GGA-PBE gives AlYO₃ (R32) a bulk modulus of 171 GPa. In the lab, AlYO3 (Pnma) shows a bulk modulus of 192 GPa (isothermal equation of state from diffraction to 8.8 GPa). GGA-PBEsol predicts that a (100)-oriented surface of ordered SrHf₀.₅Ti₀.₅O₃ (I4/m) (8.4-Å-thick slab) has an electron affinity of 3.19 eV. PET-OMAD-S (machine-learned potential) gives a sheet of HfSTe (P63mc) (1 layer) (remark: doubtful: it includes the strain energy of another functional's geometry) a formation energy of -1.07 eV/atom. GGA-PBEsol gives the (001) surface of CrSi (P213) (4.5 Å film) (remark: doubtful) a work function of 4.67 eV. In experiments on CrSi (P213), the work function is 3.47 eV (298 K). GGA-PBEsol gives a (10-10)-oriented surface of BiMn (P6₃/mmc) (3.7-Å-thick slab) (remark: doubtful) a spin polarisation near the Fermi level of -49.09 %. optB88-vdW gives ReW₂O₉ (Cmmm) a density of states within about 0.4 eV of the Fermi level of 0.138 states/eV per atom. GGA-PBEsol predicts that a neutral Ge vacancy defect (site 5 of 5) in ordered Sn₀.₂₅Ge₀.₆₂₅Si₀.₁₂₅ (P3m1) (biaxial ε∥ = -2.4% on (0001), 32 atoms/cell) has a mean outward shift of the defect site's first shell of neighbours of -0.538 Å and a largest shift of a host atom of 1.921 Å. MACE-MPA-0+D3(BJ) (machine-learned potential) gives In2Ga2Te3S (R3m) (remark: doubtful: the cell and its end members may not have kept one structure) an energy of mixing from InGaS2 and InGaTe2 in the R3m structure of 49.70 meV/atom. SevenNet-0 (machine-learned potential) predicts that ordered Zn₀.₂₅Cd₀.₇₅SeO₃ (P-1) has a transverse speed of sound in a polycrystal of 2.043 km/s and an elastic Debye temperature of 285.0 K. GGA-PBEsol gives a 2D form of ordered Hf₀.₅Zr₀.₅Se₁.₂₅S₀.₇₅ an energy of mixing from HfZrSe4 and HfZrS4 as such sheets of 1.667 meV/atom. GGA-PBEsol gives the (001) surface of W2C (Pbcn) (5.2 Å film) a mean distance to the nearest neighbour of 2.052 Å, a distance between the film's outermost nuclei of 3.500 Å and a shortest distance between two atoms of 2.051 Å. MACE-MPA-0 (machine-learned potential) predicts that a (10-11)-oriented surface of Cd₂CaSb₂ (P-3m1) (14.2-Å-thick slab) has a surface energy of 0.53 J/m2. revPBE gives the (111) surface of CaCd3 (Pm-3m) (13.2 Å film) a work function of 2.80 eV. PET-OMat-S (machine-learned potential) predicts that Ni₃Pd₂ (C2/m) has a formation energy of 0.03 eV/atom. HSE06@PBE gives a (010)-oriented surface of Al₂GeSiO₇ (Cm) (11.8-Å-thick slab) an ionization potential of 8.50 eV. B3LYP predicts that As-site Ge in AlAs (I-4m2) (-1% (001) epitaxial strain, dopant fraction 1/27) has a calculated widest gap near the Fermi level of 1.495 eV, a calculated gap between filled and empty levels of 0.483 eV, a net spin moment of the cell of 1 μB and a largest spin moment on one atom of 0.183 μB. In the lab, undoped AlAs (F-43m) shows a band gap of 2.16 eV.